Lattice constant a: calculated and measured

### NaPt3O4 (Pm-3n)
| source | value | notes |
|---|---|---|
| r²SCAN | 5.7 Å | calculated |
| measured | 5.689 Å | diffraction |

### 6H-perovskite Ba3Ir2NiO9
| source | value | notes |
|---|---|---|
| PBE+U | 5.797 Å | calculated |
| measured | 5.764 Å | 6-layer polytype, single crystal, 301 K, single-crystal X-ray diffraction |

### Be5Au (F-43m)
| source | value | notes |
|---|---|---|
| GGA-PBE | 6.107 Å | calculated |
| measured | 6.097 Å | diffraction |

### Zr2Ag (I4/mmm)
| source | value | notes |
|---|---|---|
| GGA-PBEsol | 3.215 Å | calculated |
| r²SCAN | 3.26 Å | calculated |
| HSE | 3.256 Å | calculated |
| GGA-PBE | 3.26 Å | calculated |
| DFT-LDA | 3.179 Å | calculated |
| B3LYP | 3.301 Å | calculated |
| MS2 | 3.261 Å | calculated |
| vdW-DF-cx | 3.218 Å | calculated |
| measured | 3.246 Å | X-ray powder diffraction |
| measured | 3.253 Å | C11b |